First-principles data

When Ga-substituted Si<sub>3</sub>Ge (P-4m2, 3.12% of Ge atoms replaced, dopant density 3.8×10²⁰ cm⁻³) (periodically doped ordered alloy, neutral impurities, r2SCAN cell parameters from before doping, excluding SOC) is calculated with r2SCAN (remark: not checked against measurements), the hole–dopant coupling strength (RMS matrix element × cell volume, Δk = 0.49 Å⁻¹, 0.25 eV from the VBM) is 30 eV Å³.
When near-interface regular Ga–O bond, a-Al<sub>2</sub>O<sub>3</sub> on a-InGa<sub>3</sub>Zn<sub>2</sub>O<sub>8</sub> (0.9 Å into the amorphous InGa3Zn2O8 from interface 2, total charge 0, reaction: Ga-O + H2O → Ga-OH + H-O) is calculated with HISS (remark: one path at one site in one model; the reactants have a lower arrangement; not checked against measurements), the initial-state energy relative to the isolated neutral site and gas-phase H<sub>2</sub>O is 0.92 eV.
We ran LAK with a full core hole on r2SCAN geometries on an O atom (neighbours Ga at 1.79 Å (which has 3 O), In at 2.14 Å (5 O), In at 2.25 Å (6 O); 1.99 Å from the defect) at an O vacancy (charge +2; the missing O was bonded to 1 In and 2 Ga; nearest metals Ga at 2.2 Å, In at 2.5 Å, Ga at 2.7 Å, Ga at 3.2 Å and In at 3.7 Å) in amorphous InGaZnO4 (cooled at 3 K/ps) (1 eV broadening, energy scale calibrated to ZnO's measured peak) (remark: not checked against measurements; a learned potential made the glass; includes a lasting rearrangement of the glass) and found that its O K-edge σ<sub>abs</sub> at peak 1 of 3 is 1.12 Mb, its O K-edge XAS intensity at the top of peak 2 of 3 (as a cross section) is 0.93 Mb and its O K-edge XANES peak cross-section (peak 3 of 3) is 0.38 Mb.
When MoO<sub>2</sub>Cl<sub>2</sub> on Mo(110) is calculated with detailed balance with unit sticking on r2SCAN+rVV10//rev-vdW-DF2 (remark: the same calculation in rev-vdW-DF2 missed its lab check on binding energies), the log10 of the desorption rate constant in s⁻¹ at 200 °C is -40.6, the log10 of the desorption rate constant in s⁻¹ at 300 °C is -30.4 and the log10 of the desorption rate constant in s⁻¹ at 400 °C is -23.3.
When gaseous PtBr(CO)2 (name: bromodicarbonylplatinum) is calculated with ωB97M-V//ωB97X-D3(BJ), the Br 4p character of the added electron's orbital in the geometry-optimised anion is 40 %, the Pt 5d character of the added electron's orbital in the geometry-optimised anion is 34 %, the C 2s character of the added electron's orbital in the geometry-optimised anion is 9 %, the C 2p character of the added electron's orbital in the geometry-optimised anion is 8 %, the O 2p character of the added electron's orbital in the geometry-optimised anion is 6 % and the rms radius of the added electron's orbital at the anion equilibrium geometry is 2.0 Å.
When the gas-phase reaction Mo(MeCp)(CO)2(NO) + Si(OH)4 → Mo(OSi(OH)3)(CO)2(NO) + MeCpH (second reactant: a molecular model of a silanol, in a model with no Si-H; surface modeled: silica; MeCpH: 1-methylcyclopentadiene) is calculated with ωB97M-V//ωB97X-D3(BJ) (remark: not checked against measurements; the new group bends back onto the metal, which a surface may not allow), the molar reaction enthalpy Δ<sub>r</sub>H at T = 298 K is 112.8 kJ/mol, the ΔG of reaction at 100 °C and 1 bar is 109.9 kJ/mol, the ΔG of reaction at 200 °C and 1 bar is 109.6 kJ/mol, the ΔG of reaction at 300 °C and 1 bar is 109.4 kJ/mol and the ΔG of reaction at 400 °C and 1 bar is 109.3 kJ/mol.
We ran transition-state theory on r2SCAN+rVV10 (no better than guessing on published processes) on the initial uptake of tricarbonyl(trimethylenemethane)ruthenium after the inhibitor bis(dimethylamino)dimethylsilane (100 Pa; a full layer wherever it stays) on bare Co(0001) against SiOCH (modelled by methylated amorphous SiO<sub>2</sub> with 2.8 Si-CH<sub>3</sub> and 1.4 OH per nm²) (precursor gas at 10 Pa) (remark: this method missed its lab check on sticking probabilities; first steps on ideal surfaces, not a film's selectivity; one patch of a glass that a learned potential made; the slab may have a lower form; this approach missed its lab check on selectivity; uptake on Co(0001) may be too high; uptake on SiOCH may be too high) and found that its log10 of the relative uptake rate on Co(0001) versus SiOCH at 250 °C is 18.5 and its log10 of the relative uptake rate on Co(0001) versus SiOCH at 350 °C is 16.2.
When an anatase TiO<sub>2</sub> supercell of 8 formula units with 4 Ga and 4 Sb substituting for Ti (most stable of the configurations tested, unstressed P2/c structure) is calculated with DD-PBE0 on r2SCAN+rVV10 geometries (remark: not checked against measurements), the calculated bandgap energy is 4.39 eV.
When molecular O<sub>2</sub> trapped interstitially in an amorphous In/Ga/Zn oxide, In:Ga:Zn = 3:1:1 (site beside a cavity, triplet O<sub>2</sub> when q = 0, no metal–O bond at either end) is calculated with DD-PBE0 (remark: a learned potential made the glass; not checked against measurements, and a related check on crystals missed; one site in one model; includes a lasting rearrangement of the glass), the E<sub>CBM</sub> - E(0/2-) is 0.74 eV, the E<sub>CBM</sub> - E(0/-) is 0.72 eV and the E<sub>CBM</sub> - E(-/2-) is 0.76 eV.
We ran r2SCAN with HSE06 band edges on a Zr-on-Ge substitution in quartz-type germanium dioxide (under the most favourable growth conditions for the dopant, Δμ_Zr = -6.26 eV and Δμ_Ge = 0 eV relative to the elemental phases) (remark: not checked against measurements) and found that its formation energy at the VBM for charge state +2 is 0.16 eV, its formation energy at the VBM for charge state 0 is 1.58 eV and its defect formation energy at mid-gap is 1.58 eV.
When an anatase TiO<sub>2</sub> supercell of 8 formula units with 1 La and 1 P substituting for Ti (space group P1, lowest-energy configuration sampled, fully relaxed at zero pressure, a ≤ b in the parent anatase frame, single domain, strain held fixed, 0 K) is calculated with r2SCAN+rVV10 with PBEsol's Born charges and ε∞ (remark: this method missed its lab check; the anatase cell is probably only metastable; the anatase cell is partly reconstructed), the mean zero-frequency dielectric permittivity ε(0) is 28.0, the static κ along the a axis is 37.7, the zero-frequency dielectric constant for E ∥ b is 28.4 and the static k value in the c direction is 18.0.
When Ru(CH<sub>2</sub>CHCHCH<sub>2</sub>)* + O* → Ru(CH<sub>2</sub>CHCHCH)* + OH* on Ru(10-15) is calculated with harmonic transition-state theory on r2SCAN+rVV10//rev-vdW-DF2 (remark: the same calculation in rev-vdW-DF2 missed its lab check on barriers), the log10 of the forward rate constant in s⁻¹ at 200 °C, per site at unit coverages is -7.1, the log10 of the forward rate constant in s⁻¹ at 300 °C, per site at unit coverages is -3.5, the log10 of the forward rate constant in s⁻¹ at 400 °C, per site at unit coverages is -1.0 and the log10 of the backward rate constant in site⁻¹ s⁻¹ at 300 °C and unit coverages is -2.9.
We ran r2SCAN on Ga-site B at an a+c mixed threading dislocation (TMD) in gallium nitride (P6<sub>3</sub>mc, #186) (Burgers vector b = 1/3⟨11-23⟩, ξ ∥ [0001], glide plane (1-100), most stable core structure found, defect spacing of 10.4 Å along the dislocation line) (remark: this method missed its lab check in Si; may not be converged with the cell's size) and found that its binding energy to the dislocation in charge state 0 (positive = attractive) is 2.53 eV.
We ran r2SCAN on r2SCAN+rVV10 geometries on a W atom (bonded to 6 C) of intact adsorbed W(CO)6 on bare TiN (100) substrate (adsorbed at an areal density of 0.86/nm²) and found that its W Bader charge (ground state) is 1.56 e, its W Bader charge (core-hole state, incl. hole charge) is 1.26 e and its adsorbate's uptake of Bader electrons in response to core ionisation (overstates the charge transfer) is 0.82.
When As on Ga's site at the Ga core of the 90° Shockley partial in GaAs (F-43m) (Burgers vector 1/6⟨112⟩, line along ⟨110⟩, glide plane (111), core structure: glide set, with the double-period reconstruction, one defect per 16.0 Å of line) is calculated with HSE06 on r2SCAN geometries (remark: not checked against measurements; includes the potential of a charged line, which depends on the cell), the +2/+1 charge-state transition energy at the dislocation core, referenced to the bulk valence band edge is 0.86 eV.
When a complex of a Ba-on-Hf substitution and interstitial H in m-hafnium oxide (q = -1, point group C1) is calculated with RPBE at r2SCAN's lattice, the d(H–O) at the defect is 0.979 Å and the H···O distance from the defect H atom to the nearest acceptor it points toward is 1.914 Å.
We ran ωB97M-V//PBE0-D3(BJ) on the gas-phase reaction SiI3N(C(CH3)(NCH3))(CH3) → SiI2N(C(CH3)(NCH3))(CH3) + I and found that its enthalpy change for the reaction at 298 K is 264.7 kJ/mol.
When ZrCl<sub>4</sub>/β-Si<sub>3</sub>N<sub>4</sub>(0001) (clean surface) (molecularly adsorbed at 0.67 per nm²) is calculated with r2SCAN+rVV10 (remark: the surface is metastable, as it has a lower form), the adsorbate net charge from Bader analysis is -0.43 e and the change in vacuum level on adsorption is 0.14 eV.
When a pair of neutral B and V atoms in vacuum (state: lowest found, energy reference: free atoms) is calculated with scalar-relativistic CCSD(T) (remark: not checked against measurements), the pair potential V(r) at r = 0.35 Å is 733.8 eV, the pair potential V(r) at r = 0.4 Å is 525.8 eV, the pair potential V(r) at r = 0.45 Å is 389.7 eV, the pair potential V(r) at r = 0.5 Å is 295.0 eV, the pair potential V(r) at r = 0.6 Å is 170.5 eV and the pair potential V(r) at r = 0.7 Å is 96.54 eV.
When GB diffusion of Ge in the Σ5 (210)[001] symmetric tilt GB of fcc Cu is calculated with r2SCAN (remark: this method missed its lab check), the relative energy of substitutional Ge, referenced to the most stable Ge state there is 0.00 eV, the relative energy of the substitutional Ge–vacancy pair on Cu sites, referenced to the most stable Ge state there is 0.43 eV and the relative stability of the Ge interstitial/interstitialcy (energy above the lowest-energy Ge state there) is 0.28 eV.
When 1T-Nb<sub>2</sub>CS<sub>2</sub> is calculated with r2SCAN (remark: without dispersion, so weakly bound layers or chains may lie too far apart), the unit-cell parameter a is 3.290 Å and the unit-cell edge length c is 8.874 Å. As measured, it has a = 3.269, c = 8.547 Å (diffraction).
When Al(CH3CH(CH2)CH3)Cl adsorbed on Al/Ni-terminated NiAl(110) is calculated with RPBE//rev-vdW-DF2 (remark: the same calculation in rev-vdW-DF2 missed its lab check), the ΔE<sub>form</sub> (ref. Al(s), CH<sub>4</sub>(g), HCl(g), H<sub>2</sub>(g)) is 1.50 eV.
We ran r2SCAN on the 54 In atoms in amorphous In-Ga-O with In:Ga = 3:1 (pristine, quenched model 1) (remark: such values missed their lab check, which had only other elements; a learned potential made the glass) and found that its mean absolute C_Q(¹¹⁵In) (all sites) is 198 MHz, its mean absolute ¹¹⁵In quadrupolar coupling constant C_Q over the 20 sites coordinated by 5 O atoms is 189 MHz and its mean absolute ¹¹⁵In quadrupolar coupling constant C_Q over the 31 sites coordinated by 6 O atoms is 203 MHz.
When the gas-phase reaction Mg(NHMe)2 → MgH(NHMe) + HN=CH2 is calculated with ωB97M(2)//PBE0-D3(BJ) (remark: not checked against measurements; the saddle lies below the separated products), the ΔH‡ (298 K), one step is 135.8 kJ/mol.
When the gas-phase dissociative ionization e⁻ + Ta(NtBu)H3 → TaH3 + NtBu⁺ (rearranged) + 2 e⁻ is calculated with ωB97M-V//ωB97X-D3(BJ) (remark: not checked against measurements; unsure, as CCSD(T) disagrees), the thermochemical threshold at 0 K is 12.51 eV.
When the IrCl₃ + Br⁻ channel of DEA to gaseous IrCl₃Br is calculated with B2GP-PLYP-D3(BJ)//ωB97X-D3(BJ) (remark: not checked against measurements; a ground state's spin is unsure), the thermochemical threshold at 0 K is -1.40 eV.
When one Ni atom on suspended single-layer 1H-MoS<sub>2</sub> with one O substituting for S on the upper side is calculated with rev-vdW-DF2 on r2SCAN+rVV10 geometries (remark: not checked against measurements), the activation energy for passing through the sheet from above, starting from the landing site is 3.73 eV and the through-sheet diffusion barrier from below, starting at the landing site is 4.20 eV.
When an In atom (bonded to 5 O; 2.86 Å from the defect) at interstitial H (charge +1; as a hydroxyl; nearest metals Zn at 2.3 Å, Zn at 2.3 Å, In at 2.6 Å, In at 2.9 Å and In at 3.0 Å) in amorphous 3:1:2 indium-gallium-zinc oxide is calculated with LAK on r2SCAN geometries (remark: such values missed their lab check, which had only other elements; a learned potential made the glass), the nuclear quadrupole interaction constant C_Q(¹¹⁵In) is -239 MHz.
We ran r2SCAN+rVV10 on a free-standing (001) slab of polar orthorhombic (Pca21) Hf<sub>0.5</sub>Zr<sub>0.5</sub>O<sub>2</sub> with 3 cation layers (polar axis c, Hf and Zr in alternate planes, 1×2 cell, with 1 × (O²⁻ added on the positive face and O²⁻ taken off on the negative face) per 53 Å² cell, faces named by its polarization as cut) (remark: not checked against measurements; the film left that phase as it relaxed, and what it became depends on the search) and found that its interlayer spacing between cation layers 1 and 2 (numbered from the positively polarized surface) is 2.596 Å and its interlayer spacing between cation layers 2 and 3 (numbered from the positively polarized surface) is 2.704 Å.
We ran rev-vdW-DF2 on TiBr2 adsorbed on Si-terminated TiSi(210) (axes b < c < a) and found that its nearest-neighbour Ti_ads–Si_surf distance is 2.43 Å, its shortest bond from adsorbate Ti to surface Ti is 2.87 Å, its nearest-neighbour Br_ads–Ti_surf distance is 2.69 Å and its longest Ti-Br bond length in the adsorbate is 2.47 Å.
When a Ga atom (neighbours O at 1.84, 1.84 and 1.87 Å; H at 1.61 Å; nearest metal Zn at 3.19 Å; 1.61 Å from the defect) at an O vacancy holding two H (charge 0; as two H on metals; the missing O was bonded to 2 Ga and 1 Zn; nearest metals Zn at 1.9 Å, Ga at 1.9 Å, Ga at 2.1 Å, Ga at 3.0 Å and Ga at 3.1 Å) in amorphous In-Ga-Zn oxide (In:Ga:Zn = 1:1:4) is calculated with HSE06 on r2SCAN geometries (remark: such values missed their lab check; a learned potential made the glass; includes a lasting rearrangement of the glass), the C_Q(⁷¹Ga) is -7.9 MHz and the quadrupolar asymmetry parameter η<sub>Q</sub> is 0.46.
We ran r2SCAN on antipolar Pbca-ZrO<sub>2</sub> with 6.25% of the host cations replaced by scandium and 1.56% of the oxygen sites left vacant to compensate (0% biaxial strain relative to the polar phase's (001) plane, lowest-energy orientation for this phase, one Zr<sub>30</sub>Sc<sub>2</sub>O<sub>63</sub> SQS cell) (remark: not checked against measurements) and found that its energy above the polar Pca2_1 film is -5.1 meV per formula unit.